When unstrained PdAs2 (Pa-3) is measured, the volume is 17.81 Å³/atom (diffraction). According to PBE+D3(BJ), PdAs$_2$ in I4/mmm, No. 139 (+1.2% biaxial strain in the (001) plane) has an atomic volume of 17.2 Å³ per atom. At the MACE-MPA-0 (machine-learned potential) level, Ca2BiNbO6 in P4/mmm shows an atomic volume of 15.2 Å³ per atom. According to PBE, GaAlBN$_3$ in P3m1, No. 156 has an atomic volume of 9.5 Å³ per atom. As measured, SiC (F-43m) has a volume of 10.35 Å³/atom (diffraction). According to PBEsol, 3C-SiC in F-43m, No. 216 has an atomic volume of 10.5 Å³ per atom. At the MACE-MPA-0 (machine-learned potential) level, GeSiO$_4$ in P312, No. 149 shows an atomic volume of 17.2 Å³ per atom. According to PBEsol, HfGeSiO$_6$ in P2, No. 3 has an atomic volume of 18.0 Å³ per atom. According to LDA, WMoO$_5$ in Amm2, No. 38 has an atomic volume of 12.8 Å³ per atom. According to MACE-MPA-0 (machine-learned potential), PbCd$_4$Se$_5$ in Imm2, No. 44 has an atomic volume of 32.2 Å³ per atom. At the PET-MAD-S 1.6 (machine-learned potential) level, HfWO$_5$ in Pmn2$_1$, No. 31 shows an atomic volume of 14.2 Å³ per atom. At the PBE level, Co$_4$B$_3$ in C2/c, No. 15 shows an atomic volume of 8.3 Å³ per atom. According to r2SCAN, Ti$_2$NbVN$_4$ in Pmmm, No. 47 (-2% biaxial strain in the (001) plane) has an atomic volume of 9.4 Å³ per atom. At the MACE-MPA-0 (machine-learned potential) level, SmSbTe in P4/nmm, No. 129 shows an atomic volume of 29.5 Å³ per atom. At the PBEsol level, Ge$_2$SSe in R-3m, No. 166 (at 0.5 GPa) shows an atomic volume of 20.1 Å³ per atom. According to LDA, CoNi2Si6 in Immm (+2.25% biaxial strain in the (001) plane) has an atomic volume of 12.7 Å³ per atom. At the PBEsol level, AuAg$_2$In$_2$ in Aea2, No. 41 (at 8 GPa) shows an atomic volume of 19.0 Å³ per atom. According to PBE, Ba2PbTi3O9 in P4/mmm has an atomic volume of 12.9 Å³ per atom. At the r2SCAN level, PbSnSe$_2$ in R-3m, No. 166 shows an atomic volume of 28.4 Å³ per atom. At the r2SCAN level, SnSb$_2$O$_6$ in R3, No. 146 (R3 order with 45% unlike pairs) shows an atomic volume of 15.1 Å³ per atom. According to PBE, Pb$_2$SnNbO$_6$ in P4/mmm, No. 123 has an atomic volume of 14.8 Å³ per atom. At the PET-OMAD-S (machine-learned potential) level, SrCaPt$_3$O$_8$ in R3m, No. 160 (-0.8% uniaxial strain along [11-20]) shows an atomic volume of 13.5 Å³ per atom. According to MACE-MPA-0 (machine-learned potential), PtPd$_2$NiSi$_4$ in Pm, No. 6 (+0.75% biaxial strain in the (001) plane) has an atomic volume of 14.4 Å³ per atom. At the PET-OMAD-S (machine-learned potential) level, NbMoN$_2$ in P6$_3$/mmc, No. 194 shows an atomic volume of 10.2 Å³ per atom. According to PBE, ScRuAl2O6 in R3 has an atomic volume of 10.1 Å³ per atom. At the PBE level, RuCoPtSi$_6$ in Cmcm, No. 63 shows an atomic volume of 14.7 Å³ per atom. At the PET-OMat-S (machine-learned potential) level, MnFeNi$_2$ in Pmmm, No. 47 (-2% biaxial strain in the (100) plane) shows an atomic volume of 11.4 Å³ per atom. At the PET-MAD-S 1.6 (machine-learned potential) level, Ru2NiAl3 in Pmmm (+2.25% uniaxial strain along [100]) shows an atomic volume of 12.9 Å³ per atom. At the SevenNet-l3i5 (machine-learned potential) level, MnFeCo3Ni3 in P4mm (+1.5% biaxial strain in the (001) plane) shows an atomic volume of 11.1 Å³ per atom. At the PBE level, LiMn$_2$S$_4$ in Fd-3m, No. 227 (-2.25% uniaxial strain along [110]) shows an atomic volume of 16.9 Å³ per atom. According to PBE, NaCrO2 in C2/m has an atomic volume of 10.4 Å³ per atom. At the LDA level, Pt$_3$PdSi$_4$ in Pm, No. 6 shows an atomic volume of 14.7 Å³ per atom. According to vdW-DF2, LiFeP in P4/nmm, No. 129 (+3% uniaxial strain along [001]) has an atomic volume of 14.4 Å³ per atom. According to MACE-MPA-0 (machine-learned potential), 211 MAX phase Nb$_2$AlC has an atomic volume of 14.8 Å³ per atom.